r²SCAN predicts that Nb48BeSi15 in P1 has a bulk elastic modulus of 189 GPa. HSE predicts that Y₃Ga₅O₁₂ in Ia3̄d, No. 230 has a calculated min. direct gap of 5.36 eV, a calculated SOC-corrected band gap of 5.35 eV, a volumetric mass density of 5.79 g cm⁻³ and an energy relative to competing phases of -49 meV per atom. In the lab, it shows an optical gap of 5.5 eV (295 K, absorption onset) and a density of 5.799 g/cm³ (garnet). r²SCAN, against HSE06's band edges predicts that Sb on Ti's site in CaTi2O5 in Pmmn has a donor CTL below the CB minimum of 1.12 eV, an acceptor ionisation energy (E_A − E_V) of 3.71 eV and a deepest defect level measured from the nearest band edge of 1.12 eV. r²SCAN+rVV10 predicts that ordered GeTe₀.₈Se₀.₂ in Imm2, No. 44 has a mean atomic volume of 26 Å³/atom. the RPA on formation and cohesion (on r²SCAN's orbitals) predicts that CoGaSn in F4̄3m, No. 216 has a cohesive energy in the random-phase approximation of 3.54 eV atom⁻¹. optB86b-vdW predicts that ScInTe₃ in Cmc2₁, No. 36 has a heat of formation of -0.7 eV atom⁻¹. r²SCAN+rVV10 predicts that In₃PS₃ in Pmn2₁, No. 31 has a modulus of elasticity in shear of 15 GPa and a Young's modulus E of 39 GPa. r²SCAN gives Sr₂₄Hf₃WO₃₂ in P4/mmm, No. 123 a mean atomic volume of 17 Å³/atom. r²SCAN predicts that NaSr₂O in Cmme, No. 67 has a modulus of elasticity in shear of 7 GPa and a Young's modulus E of 17 GPa. HSE gives Ba₄MgSi₂N₆ in Fddd, No. 70 a heat of formation of -1.0 eV atom⁻¹. r²SCAN+rVV10 predicts that Ga₄GeSb₂S in I4̄2m, No. 121 has a heat of formation of -0.2 eV atom⁻¹. r²SCAN+rVV10 predicts that a pyrite-type CdSe₂(1 0 0) slab has a surface energy γ of 0.4 J m⁻². HSE06, as a correction to r²SCAN+rVV10 predicts that a stannite CuZn₂InS₄(1 1 0) slab has a HSE06 ionisation potential (IP) of 6.11 eV and a HSE06 electron affinity of the most stable surface of 4.02 eV. r²SCAN predicts that Hf₁₅SiO₃₂ in P1, No. 1 has a Wulff shape flatness of 1.08, a Wulff area fraction of the main facet family of 24 % and a sphericity of the Wulff shape of 0.891. r²SCAN gives Cr₅Si in Cmmm, No. 65 (spin-paired calculation) a mean atomic volume of 11 Å³/atom. r²SCAN+rVV10 predicts that the (10-11) surface of Sc2MgO in R-3m has a surface energy γ of 1.4 J m⁻². HSE predicts that Sb4Te5Se in P2/m (remark: without spin-orbit coupling) has a calculated band gap of 0.3 eV. r²SCAN predicts that a Zr₂O(0 2 1) slab in Pbcn, No. 60 has a surface energy γ of 1.9 J m⁻². r²SCAN+rVV10 gives Ga₃AsTe₂Se in Cm, No. 8 a heat of formation of -0.5 eV atom⁻¹. r²SCAN gives DyNiGa₂ in Cmcm, No. 63 a modulus of elasticity in shear of 55 GPa and a Young's modulus E of 141 GPa. r²SCAN gives anglesite (PbSO4) in Pnma a calculated band gap of 4.7 eV. r²SCAN+rVV10 predicts that MoAl31Sb8As24 in Cm has a volumetric mass density of 3.96 g cm⁻³, an energy relative to competing phases of 74 meV per atom and an atomisation energy per atom of 3.84 eV atom⁻¹. r²SCAN+rVV10 predicts that Hf₂Se in P4/nmm, No. 129 has a bulk elastic modulus of 105 GPa. r²SCAN gives a HfPtAl(202̄1) slab in P6̄2m, No. 189 a surface energy γ of 2.0 J m⁻².